Computed values

compound & symmetry & theory & volume [Å³/atom] & observed \\
\hline
MoF5 & C2/c & rVV10 & 13.8 & MoF5 (C2/m): volume = 14.65 Å³/atom (diffraction) \\
Ta2Co3Al & Cmmm & PBEsol & 13.0 & - \\